Q: What does GGA-PBEsol give for C15 Rh2La [Fd-3m]?
A: The electrical resistivity at 300 K is 28.3 micro-ohm cm.

Q: What does RPBE give for tetragonal ZnBeS₂ [P4̄m2]?
A: The heat of formation is -0.85 eV/atom.

Task: estimate the GGA-PBE result for cubic SrF₂ [Fm3̄m].
Answer: volume 17.1 Å³/atom
Experimentally, SrF2 (Fm-3m) has a volume of 16.26 Å³/atom (diffraction).

Task: estimate the GGA-PBEsol result for tetragonal AlTa₂Ti [P4/mmm].
Answer: calculated density 10.90 g/cm3, ⟨dNN⟩ 2.796 angstrom, unit-cell edge length a 3.365 angstrom, cell parameter along the c axis 5.872 angstrom and average distance from the Ta site to its 14 nearest neighbors 2.979 angstrom